Simulation summary

| Formula | Space group | Theory | Bandgap (r2SCAN, SOC included) [eV] | experiment |
|---|---|---|---|---|
| Sb2Te3 | C2/m | r2SCAN + SOC | 0.23 | Sb2Te3 (phase not stated): band gap = 0.3 eV (approximate value, p-type) |
| cubic MgNbOsAl | #216 | r2SCAN + SOC | 0.38 | - |
| half-Heusler YPdBi | - | r2SCAN + SOC | 0.06 | band gap = 0.1 eV (4.6 K, scanning tunnelling spectroscopy) |
| tetragonal VO(PO₄) | #85 | r2SCAN + SOC | 1.84 | - |
| triclinic MoO₃·H₂O | - | r2SCAN + SOC | 3.50 | - |
| orthorhombic Rb₂ZnCl₄ | #62 | r2SCAN + SOC | 5.22 | - |
| triclinic C₁₄H₁₈N₂OS | #2 | r2SCAN + SOC | 3.43 | - |
| triclinic SiH₃Te | #2 | r2SCAN + SOC | 0.33 | - |
| tetragonal Tl₂InPaF₈ | #119 | r2SCAN + SOC | 2.33 | - |
| triclinic CuS₃I | #1 | r2SCAN + SOC | 1.47 | - |
| triclinic C₁₂H₁₅NO₄S | #2 | r2SCAN + SOC | 3.40 | - |
| CsHgAsSe3 | P21/c | r2SCAN + SOC | 1.75 | - |
| KAg3F4 | Pm-3n | r2SCAN + SOC | 0.55 | - |
| orthorhombic SiH₂Cl₂ | #43 | r2SCAN + SOC | 5.78 | - |
| monoclinic Ba₃Y₂MoO₉ | #15 | r2SCAN + SOC | 2.43 | - |
| monoclinic RbLiZrTe₃ | #11 | r2SCAN + SOC | 0.41 | - |
| KYMo2O8 | Pbcn | r2SCAN + SOC | 3.95 | - |
| KCd2Zn2As2P | R-3m | r2SCAN + SOC | 0.59 | - |
| orthorhombic ordered TlSe₀.₅S₀.₅ | #69 | r2SCAN + SOC | 0.30 | - |
| rhombohedral KLiTlBi | #160 | r2SCAN + SOC | 0.00 | - |
| monoclinic C₁₂H₁₆N₂O₄ | #14 | r2SCAN + SOC | 3.44 | - |
| tetragonal Li₂B₄O₇ | #110 | r2SCAN + SOC | 6.58 | optical gap = 7.3 eV (absorption edge) |
| rhombohedral Ba₃Y₄O₉ | #155 | r2SCAN + SOC | 3.88 | Ba3Y4O9 (R3): band gap = 5.59 eV (powder, diffuse reflectance) |
| tetragonal Fr₃MgH₅ | #140 | r2SCAN + SOC | 2.64 | - |
| SnSi2O6 | C2/c | r2SCAN + SOC | 4.12 | - |
| monoclinic ZrPN₃ | #15 | r2SCAN + SOC | 2.39 | - |
| monoclinic YAg₃Sc₂Te₆ | #12 | r2SCAN + SOC | 0.49 | - |
| triclinic C₁₃H₆CrO₅ | #2 | r2SCAN + SOC | 1.20 | - |
| triclinic Hf₂ON₂ | #1 | r2SCAN + SOC | 2.36 | - |
| VOF3 | P212121 | r2SCAN + SOC | 3.57 | - |
| triclinic C₁₈H₃₆N₈O₈S₂ | #2 | r2SCAN + SOC | 3.57 | - |
| Bi2OSF2 | Pmc21 | r2SCAN + SOC | 2.31 | - |